Simulation summary

We ran LAK on Fe$_3$Si (Pm$\bar{3}$m, No. 221) (remark: doubtful) and found that its cell volume per atom is 12.3 Å³ per atom. When Fe3Si (Fm-3m) is measured, the volume is 11.34 Å³/atom (diffraction).

We ran hybrid DFT (HSE06) on LaYS$_3$ (P3m1, No. 156) (+3.6% [0001] uniaxial strain) and found that its theoretical band gap is 2.89 eV. Experimentally, unstrained LaYS3 (P21/m) has a band gap of 2.0 eV (at an unstated temperature).

When RuCoNiSi$_6$ (P3m1, No. 156) (-1.5% [0001] uniaxial strain) is calculated with DFT-PBE, the cell parameter a is 3.858 Å, the c is 9.548 Å, the crystal density is 5.224 g/cm³, the average nearest-neighbor distance ⟨d$_{NN}$⟩ is 2.329 Å, the minimum distance from Ru to its nearest neighbors is 2.398 Å and the distance from ruthenium to the furthest atom in its first coordination sphere is 2.498 Å.

We ran DFT (LDA) on rock-salt InN (constrained to the ScN lattice) and found that its polycrystalline Poisson's ratio ν (Hill average) is 0.299, its longitudinal sound velocity v$_l$ (polycrystalline) is 7.484 km s⁻¹, its isotropic aggregate V$_S$ is 4.007 km s⁻¹ and its Debye characteristic temperature from elastic data is 601.3 K. Experimentally, unstrained InN (P63mc) has a Debye temperature of 660 K (calorimetric, fit over narrow temperature range, heat capacity Debye fit).

We ran DFT-PBE on L10 AuCu (P = 1.5 GPa) and found that its theoretical band gap is 0.00 eV.

When YAu2Tl (Fm-3m) (at 1 GPa) is calculated with DFT-PBEsol, the near-Fermi-level density of states (DOS, window half-width ≈ 0.2 eV) is 0.419 states/eV per atom and the average v$_F$ is 8.832 10⁵ m/s.

When CaAl$_2$HfO$_6$ (R32, No. 155) is calculated with DFT-PBE, the electron band mass is 0.71 m₀.

We ran DFT-PBE on ScGe$_2$NbO$_6$ (Amm2, No. 38) (-2% biaxial strain parallel to (001)) and found that its theoretical smallest direct gap is 2.918 eV.

We ran DFT-PBEsol on Ge2Sb2SeSTe3 (Cm, No. 8) (under an applied pressure of 2 GPa) and found that its cell volume per atom is 26.5 Å³ per atom.

We ran optB88-vdW on Rb$_5$PI$_2$ (P4/mmm, No. 123) (P = 1 GPa) and found that its theoretical smallest direct gap is 0.791 eV.

When SnPtS4 (P3m1) is calculated with GLLB-SC, the directional harmonic mean hole mass ⟨1/m$_h$*⟩⁻¹ is 1.042 m₀.

When V$_2$STe$_2$ (P$\bar{6}$m2, No. 187) (AFM, alternating (0001) planes) is calculated with hybrid DFT (HSE06), the net magnetic moment μ is 0.21 μB/atom.

We ran PBE+D3 on As$_2$SeTe$_2$ (R3m, No. 160) (remark: doubtful: it includes the strain energy of another functional's geometry) and found that its heat of formation is -0.10 eV per atom.

When InSc$_2$AlN$_4$ (P3m1, No. 156) is calculated with PET-OMAD-S (machine-learned potential), the bulk modulus is 149 GPa.

We ran DFT (r2SCAN) on Ga$_4$Sb$_3$N (P$\bar{4}$3m, No. 215) and found that its lowest optical phonon frequency at Γ (imaginary shown as negative) is 66.61 cm-1.

We ran SevenNet-0 (machine-learned potential) on Al$_2$TeS (Fmmm, No. 69) (remark: doubtful: it relaxed to a cell whose proportions differ from the given one's by over 8%) and found that its cell volume per atom is 25.4 Å³ per atom.